First-principles data

Crystal, Space group, Case, Functional, Remark, Result, experiment
Ga₁₆FeBi₇S₃₂, I4, -, r2SCAN, -, formation energy -0.69 eV per atom, -
Al₇CuSr₂, I4/mmm, -, r2SCAN, -, bulk modulus 63 GPa, -
ScNiBa₂PO₃, P4/nmm, -, r2SCAN, -, elongation of the equilibrium shape 1; flatness of the equilibrium shape 1.45; share of the equilibrium shape on its main form of face 64 %; mean surface energy of the equilibrium shape 0.72 J/m²; formation energy of a 5 nm particle -2.477 eV per atom; sphericity of the equilibrium shape 0.84, -
Ba3LaMn2O8, Amm2, -, r2SCAN, -, formation energy -2.83 eV per atom, -
spinel CdLu₂Se₄, -, -, DD-r2SCANH with spin-orbit coupling, -, excess of the least direct gap over the band gap by DD-r2SCANH 0.00 eV, -
Ti₄SiC₂, Cmcm, -, "r2SCAN, for its lowest face", -, surface energy 1.96 J/m²; work function 4.16 eV, -
MgZr(BO3)2, R-3, (01-12) surface, the study of adsorption in HSE06+D4 (starting from r2SCAN's structures), -, adsorption energy of OH by HSE06+D4 2.10 eV, -
Bi₂Au, I4/mmm, -, r2SCAN+rVV10, -, magnetic moment 0.00 μB per atom, -
Cu₄Ba₃Sb₄(211) slab, Immm, -, r2SCAN, -, surface energy 0.53 J/m², -
Ni₄PrB, P6/mmm, -, r2SCAN, -, formation energy -0.37 eV per atom, -
In₁₅Cd₈AgBr₃₂, Cm, -, HSEsol, -, calculated band gap with spin-orbit coupling 2.49 eV; density 4.91 g/cm³; energy above competing phases 29 meV/atom, -
Mn₃Li₄Cl₁₀, Cm, -, r2SCAN+U+rVV10, the magnetic order is undecided, largest atomic moment 4.47 μB; magnetisation 0.08 T; lead of parallel spins over the best other order -1 meV per magnetic atom, -
wurtzite CdTe, P63mc, -, r2SCAN, -, volume 35.2 Å³ per atom, CdTe (F-43m): volume 34.01 Å³/atom (diffraction)
TlBrCl, Fmm2, -, r2SCAN+rVV10, -, magnetic moment 0.00 μB per atom, -
InCuSiTe₄, I4̄, -, r2SCAN, -, formation energy -0.25 eV per atom, -
beta-hafnium nitride bromide, -, -, r2SCAN+rVV10, -, magnetic moment 0.00 μB per atom, -
AuGeTe, P213, -, r2SCAN+rVV10, -, bulk modulus 83 GPa, -
InCrO3, R-3, "(01-12) surface, on: cation", r2SCAN, with the H2O split, adsorption energy of H2O on a metal or metalloid ion -1.39 eV; adsorption energy of H2O on a metal or metalloid ion less that of NH3 -0.01 eV, -
ZnPd₂Y₆, Immm, -, PBEsol, -, density 5.98 g/cm³; energy above competing phases 14 meV/atom; states at Fermi level 1.05 per eV per atom, -
AlHf₄Si, I422, -, r2SCAN, -, volume 19.4 Å³ per atom, -
Ruddlesden–Popper Al₂Nd₂SrO₇, -, -, r2SCAN, -, density 6.42 g/cm³; energy above competing phases -9 meV/atom, -
AuAg₇Pd₄, P1̄, -, r2SCAN+rVV10, -, magnetic moment 0.00 μB per atom, -
As₂O₃ (arsenic trioxide), P2₁, (001) face, r2SCAN+rVV10, -, semilocal electron affinity 2.36 eV; semilocal ionisation energy 6.15 eV, -
PbZrO₃ (lead zirconate), Pbam, -, HSE06, without LO-TO splitting, highest zone-center phonon 789 cm⁻¹, -